GaP in P42/mnm was studied in PET-OMAD-S (machine-learned potential), where its volume equals 21.2 Å3/atom. Measurements on GaP (F-43m) find a volume of 20.24 Å³/atom (diffraction).
ZrCdAg2S4 in I-42m was studied in HSE06 hybrid DFT, where its volume equals 24.9 Å3/atom.
In2ZnPt in P63/mmc was studied in HSEsol, where its volume equals 18.6 Å3/atom.
Within mBEEF, ZrZnCu2S2Te2 in Fmm2 (4 GPa) is found to have a volume of 22.0 Å3/atom.